| Compound | Symmetry | Case | Functional | Remark | Result | measured |
|---|---|---|---|---|---|---|
| tetragonal BiIn2AgSe2 | I-4m2 | - | PET-MAD-S 1.6 (machine-learned potential) | - | Hill shear modulus 12.69 GPa; Hill-averaged Young's modulus 34.64 GPa; C11 68.16 GPa; C12 26.68 GPa; C13 36.21 GPa; C33 51.04 GPa | - |
| triclinic ordered In0.5Al0.25Ga0.25Se | P1 | +1.6% (010) biaxial strain, out-of-plane dimension fixed | GGA-PBEsol | - | electron effective mass 0.20 mₑ | - |
| rhombohedral Cu3NaS2 | R-3m | - | r²SCAN-L | - | average DOS within approximately ±0.2 eV of the Fermi level 0.102 states/eV per atom | - |
| trigonal Ag2SrSeTe | P3m1 | +3% (10-10) biaxial strain, out-of-plane dimension fixed | GGA-PBEsol | - | ΔE vs. the undeformed cell 15.46 meV/atom; mean in-plane normal stress in the tension-positive convention 2.992 GPa | - |
| monoclinic HfGaNaTe4 | Cm | - | HSE06 | doubtful: it includes the strain energy of another functional's geometry | heat of formation -0.74 eV per atom | - |
| tetragonal Zn4FeTi5 | P4/mmm | - | LDA | - | heat of formation -0.28 eV per atom | - |
| trigonal PbTlSbBr6 | P312 | - | PET-OMAD-S (machine-learned potential) | - | bulk modulus 14 GPa | - |
| CuBS2 | I-42d | +1.6% biaxial strain in the (100) plane | HSE06 | - | unit-cell parameter c 9.091 angstrom; crystallographic density Dx 4.004 g/cm^3; average distance from each atom to its closest neighbor 2.034 angstrom; shortest S–neighbor distance in the first coordination shell 1.943 angstrom; maximum distance from S to its first-shell neighbors 1.954 angstrom; strain perpendicular to the (100) plane -1.504 % | unstrained CuBS2 (I-42d): a = 5.044, c = 8.947 Å (powder X-ray diffraction) |
| cubic Fe3Al (triiron aluminide) | Fm-3m | -1.2% [111] uniaxial strain | HISS | - | computed bandgap 0.00 eV | unstrained Fe3Al (Fm-3m): band gap 0 eV (metallic, no gap) |
| monoclinic PdNiPt10 | C2/m | - | CHGNet 0.3.0 (machine-learned potential) | doubtful: it relaxed to a cell whose proportions differ from the given one's by over 8% | average volume per atom 15.5 Å³ per atom | - |
| monoclinic Al2O3 (alumina) | C2/m | - | rigid-ion Morse (force field) | - | average volume per atom 8.6 Å³ per atom | Al2O3 (R-3c): volume 8.47 Å³/atom (300 K, diffraction) |
| trigonal NbHf4S8Te2 | P3m1 | - | rVV10 | - | crystallographic density Dx 6.153 g/cm^3; average distance from each atom to its closest neighbor 2.601 angstrom; unit cell dimension a 3.672 angstrom; unit-cell parameter c 30.47 angstrom; mean distance between the niobium site and the 3 closest atoms 2.521 angstrom | - |
| Ti7CoCu8 | Pmm2 | +3% uniaxial strain along [001], other dimensions held | WC | - | average DOS within approximately ±0.4 eV of the Fermi level 0.690 states/eV per atom | - |
| tetragonal Ag6NiMn | I4/mmm | at 12 gigapascals | r²SCAN | - | net magnetization 0.00 μB/atom | - |
| monoclinic AlIrCl6 | C2/m | using the CoAlCl6 cell parameters | r²SCAN+rVV10 | - | computed direct gap Eg,dir 2.401 eV | - |
| rhombohedral FeIn2BiO6 | R3 | - | GGA-PBEsol | not the ground state; without LO-TO splitting | highest optical phonon frequency at Γ 572 cm⁻¹ | - |
| monoclinic TaNbAsBi | Cm | - | LAK | - | average DOS within approximately ±0.2 eV of the Fermi level 0.221 states/eV per atom | - |
| orthorhombic HgAgSI | Pmma | (001) plane strained biaxially by +0.8% | WC | - | computed direct gap Eg,dir 1.183 eV | - |
| tetragonal CdBa2N2 | I4/mmm | +1% strain along the [110] axis, no transverse cell relaxation | GGA-PBEsol | doubtful | electron effective mass 0.82 mₑ | - |
| tetragonal Pt3Fe5 | I-4m2 | - | MACE-MPA-0 (machine-learned potential) | - | C44 98.66 GPa; ν (Hill average) 0.351 | - |
| trigonal MnPdCoFe3 | P3m1 | at 5 gigapascals | HSE06 | - | average DOS within approximately ±0.2 eV of the Fermi level 0.525 states/eV per atom; spin polarization around the Fermi energy -54.05 %; largest single-site spin moment (m_max) 4.020 μB | - |
| tetragonal IrMn4Ta5 | P4/mmm | +1.2% [110] uniaxial strain | r²SCAN | - | computed bandgap 0.00 eV | - |
| trigonal Mg6Ca3Sb2PAs3 | P31m | - | GGA-PBEsol | - | average volume per atom 24.3 Å³ per atom | - |
| orthorhombic ordered In0.5Al1.5SeTe2 | Imm2 | - | PET-OMat-S (machine-learned potential) | without LO-TO splitting | highest optical phonon frequency at Γ 247 cm⁻¹ | - |